We ran rSCAN on Ga5AlAs6 [P3m1] and found that its energy of formation is -0.49 eV per atom.

We ran rVV10 on beta-Sn [I4₁/amd, #141] and found that its volume is 29.6 Å³ per atom. When it is measured, the volume is 27.05 Å³/atom (diffraction).

When 1T-HfS₂ ((0001)-plane biaxial strain: +1.5%) is calculated with PBE+D3(BJ), the lattice constant a is 3.659 Å, the lattice constant c is 5.711 Å, the density is 6.084 g/cm³, the mean distance to the nearest neighbour is 2.553 Å, the shortest distance from S to its first shell of neighbours is 2.553 Å and the longest distance from S to its first shell of neighbours is 2.553 Å. Experiment gives unstrained HfS2 (P-3m1) a density of 6.03 g/cm³. Experiment gives unstrained HfS2 (hexagonal, P-3m1) a = 3.63, c = 5.86 Å.

We ran GGA-PBE on HfZr3O8 [C222] (+2.25% biaxial strain in the (001) plane) and found that its mean electron mass is 0.69 electron masses.

We ran DFT-LDA on AlB2N3 [C2/m] (at 1.5 GPa) and found that its computed smallest direct gap is 2.738 eV.

When Zr₂Cd₂P₃Cl₃ [C2/m, #12] (+2% uniaxial strain parallel to [001]) is calculated with PET-OMAD-S+D3(BJ) (machine-learned potential), the volume is 21.1 Å³ per atom.

When Al₃GaSc₂N₆ [Cm, #8] is calculated with LAK, the computed band gap is 2.17 eV.

We ran GGA-PBE on HfGeN₂ [P4/mmm, #123] and found that its elastic constant C13 is 108.3 GPa, its elastic constant C33 is 360.8 GPa, its elastic constant C44 is 55.57 GPa, its Poisson's ratio (Hill average) is 0.307, its longitudinal speed of sound in a polycrystal is 5.573 km/s and its transverse speed of sound in a polycrystal is 2.941 km/s.

We ran DFT-LDA on In4AlP2Sb3 [R3m] (+1.5% biaxial strain in the (0001) plane) and found that its energy relative to the unstrained cell is 4.348 meV/atom and its mean in-plane stress, positive in tension is 1.568 GPa.

When CaC2-type SrC₂ is calculated with HSE06@PBE, the computed band gap is 2.92 eV.

We ran r²SCAN on NaHSeO₄ [P2₁/c, #14] (using the NaHSO₄ cell parameters) and found that its mean electron mass is 0.62 electron masses.

When Li3VO4 [Pmn21] (+1.5% biaxial strain in the (001) plane) is calculated with r2SCANh, the computed band gap is 5.26 eV. In experiments on unstrained Li3VO4 (Pmn21), the optical gap is 3.87 eV (single crystal, UV-visible transmission edge).

When V2N [P42/mnm] is calculated with GGA-PBE, the density of states within about 0.2 eV of the Fermi level is 0.910 states/eV per atom, the Drude plasma energy (mean over directions) is 4.121 eV, the Drude plasma energy (in the basal plane) is 4.221 eV, the Drude plasma energy (along c) is 3.912 eV, the resistivity times mean free path, ρλ (mean over directions) is 8.159 10⁻¹⁶ Ω m² and the resistivity times mean free path, ρλ (in the basal plane) is 7.967 10⁻¹⁶ Ω m².

When RuNbO4 [Cmmm] is calculated with GGA-PBE, the bulk modulus is 228 GPa.

We ran LAK on Co3NiSi8 [Pm-3m] and found that its volume is 12.8 Å³ per atom.

When Si2CN4 [Aea2] (-2.4% biaxial strain in the (001) plane) is calculated with GFN1-xTB (tight binding), the energy relative to the unstrained cell is 16.37 meV/atom and the mean in-plane stress, positive in tension is -7.508 GPa.

We ran PBE+D4 on ordered ZnGa₀.₅Al₁.₅O₄ [Cm, #8] ((010) in-plane biaxial strain of -4.5%, no out-of-plane cell relaxation) and found that its mean electron mass is 0.37 electron masses.

We ran GGA-PBEsol on SnZrCa₂O₆ [P4/mmm, #123] (using the Sr₂ZrSnO₆ cell parameters) (remark: doubtful) and found that its hole mass (harmonic mean over directions) is 1.417 m_e.

We ran PET-MAD-S 1.6 (machine-learned potential) on CaGe₃Se₂S₂ [P4/mmm, #123] and found that its energy of formation is -0.69 eV per atom.

We ran GGA-PBEsol on SnZnPAs [I2₁2₁2₁, #24] and found that its volume is 23.6 Å³ per atom.

We ran PET-OMat-S (machine-learned potential) on CoMg2 [P-3m1] and found that its energy of formation is 0.24 eV per atom.

When HfO₂ [P4₂/nmc, #137] is calculated with SevenNet-l3i5 (machine-learned potential) (remark: without LO-TO splitting), the top optical phonon is 671 cm⁻¹. Measurements on HfO2 (P21/c) find a highest zone-centre phonon of 773 cm⁻¹ (Raman scattering).

We ran GGA-PBE on ScFeNiSi3 [I4/mmm] and found that its largest spin moment on one atom is 0.000 μB.

When SnZnCu₂S₄ [I4̄, #82] is calculated with GGA-PBE, the volume is 20.5 Å³ per atom. Experiment gives it a volume of 20.02 Å³/atom (293 K, diffraction).

We ran GGA-PBEsol on Ti₃NbSi₄ [Pm, #6] and found that its volume is 14.6 Å³ per atom.

When MgZn4O5 [R3m] is calculated with GGA-PBE, the hole mass (harmonic mean over directions) is 0.582 m_e.

When Cu₃HfO₄ [P2/m, #10] (pressure: 1.5 GPa) is calculated with HSE, the net moment is 0.12 μB per atom.

We ran MACE-MPA-0 (machine-learned potential) on NiPtPdMn [Pmmm, #47] (remark: without LO-TO splitting) and found that its top optical phonon is 216 cm⁻¹.

When ordered ZnSe₀.₅Te₀.₅ [P3m1, #156] is calculated with DFT-LDA, the mean electron mass is 0.09 electron masses.

We ran r²SCAN on Al₄In₂NP₅ [Cm, #8] and found that its volume is 20.2 Å³ per atom.

We ran PW91 on LaH₂F [P6/mmm, #191] (-1% uniaxial strain parallel to [112̄0]) and found that its energy relative to the unstrained cell is 0.668 meV/atom and its uniaxial stress, positive in tension is -0.970 GPa.

We ran HSE06@PBE on Al₂ZnP₂I₂ [C2, #5] ((001)-plane biaxial strain: +2%) and found that its computed band gap is 1.68 eV.